Simulation summary

Formula	Space group	System	Method	Remark	Result	experimental value
Co₂In₃MnS₈	R3̄m	-	r2SCAN meta-GGA	-	enthalpy of formation -0.68 eV/atom	-
SrVF₆	C2/m	lattice parameters set to SrMoF₆ values	BLYP	-	magnetization M 0.12 μ_B/atom	-
IrBi₂	C2/m	-	HSE06 hybrid DFT	-	density of states within about 0.2 eV of the Fermi energy 0.388 states/eV per atom	-
La₃V₂O₇	I4/mmm	-	AM05+SOC	not the ground state; doubtful: differences from other cells or methods may come from unequal k-meshes, smearings or other settings	max. atomic spin moment ms 1.233 Bohr magnetons	-
Cd₃P₂O₈	P1̄	-	GGA-PBEsol	-	direction-averaged hole mass mh (harmonic mean) 1.556 m_e; GH 22.03 GPa; Young's modulus E in the Hill approximation 59.73 GPa; Hill-averaged Poisson ratio 0.356; aggregate compressional wave velocity VP 4.394 km s⁻¹	-
V₅RuGe₂	P4̄m2	-	MACE-MPA-0 (machine-learned potential)	-	bulk modulus 180 GPa	-
HfOI₂	R3m	under 1.5 GPa	HSE06+D3	-	lowest photon energy hν with α ≥ 10 μm⁻¹ 3.500 eV; reflectance R at λ = 589 nm 23.04 %; 589 nm refractive index 2.837; extinction coefficient κ (λ = 589 nm) 0.151; 193 nm refractive index 2.206; extinction coefficient κ (λ = 193 nm) 1.485	-
Ti₄InCN₂	P6̄m2	-	mBEEF	-	density of states within about 0.2 eV of the Fermi energy 0.435 states/eV per atom	-
Sc4CAs2	I4/mmm	on the lattice of Sc4CSb2	r2SCAN meta-GGA	-	stiffness matrix element C33 87.92 GPa; stiffness matrix element C44 37.15 GPa; Hill-averaged Poisson ratio 0.146; aggregate compressional wave velocity VP 5.232 km s⁻¹; transverse sound velocity vt of the polycrystalline aggregate 3.368 km s⁻¹; Debye temperature from elastic constants 399.4 K	-
MgGa₂SSe₃	P1	-	HSE06 hybrid DFT	-	volume per atom 24.9 Å³/atom	-
SnH₈	I4̄m2	under 1 GPa	vdW-DF	-	volume per atom 13.1 Å³/atom	-
3R-MoS2	R3m	+3% shear strain between [1-100] and [0001]	r2SCAN+rVV10	-	direction-averaged hole mass mh (harmonic mean) 0.762 m_e	unstrained MoS2 (2H, P63/mmc): hole mass 0.8 m_e (in the basal plane, 20 K, ARPES)
Ti₂BiAs	R3̄m	-	r2SCAN meta-GGA	-	calculated band gap 0.00 eV	-
NiPd₃	P4/nmm	-	WC	-	density of states within about 0.2 eV of the Fermi energy 1.850 states/eV per atom; spin polarisation in the vicinity of the Fermi level -24.76 %; max. atomic spin moment ms 0.749 Bohr magnetons	-
TiRu₂RhAl₂	P4mm	-	SG4	-	density of states within about 0.2 eV of the Fermi energy 0.344 states/eV per atom	-
β-Mn-type Mo₃Al₂C	-	(110) plane strained biaxially by +1.5%	GGA-PBEsol	-	volume per atom 13.5 Å³/atom	-
Mg₂Ga	P6̄2c	-	r2SCAN meta-GGA	-	cell parameter a 7.645 Å; lattice parameter c 6.981 Å; ρ_calc 3.337 g/cm^3; mean distance to the closest neighbouring atom 2.813 Å; shortest interatomic distance involving Ga 2.728 Å	a = 7.861, c = 6.958 Å (hexagonal), density 3.25 g/cm³ (single crystal, X-ray density)
Cu₂HgSnSe₂Te₂	P1	P1 site ordering, fraction of unlike pairs = 50%	GGA-PBEsol	-	density of states within about 0.4 eV of the Fermi energy 0.309 states/eV per atom; relative energy vs. C2 ordering 37.95 meV atom⁻¹	-
V2MoTiN4	P-6m2	-	HSE06 hybrid DFT	-	calculated band gap 0.00 eV	-
Ni7GaAs2	I4/mmm	-	HSE06 hybrid DFT	-	density of states within about 0.2 eV of the Fermi energy 0.244 states/eV per atom	-
Cr4NbGa3	I4/mmm	-	r2SCAN meta-GGA	-	enthalpy of formation -0.08 eV/atom	-
C₉H₁₁NO₃	P1	under 2 GPa	rVV10	without LO-TO splitting	highest phonon wavenumber at q = 0 (without LO–TO splitting) 3236 cm-1	-
CoGeF₄	C2/c	-	r2SCAN meta-GGA	-	max. atomic spin moment ms 2.747 Bohr magnetons	-
SrLa₂HfO₆	R3̄	-	r2SCAN meta-GGA	-	Debye temperature from elastic constants 373.5 K	-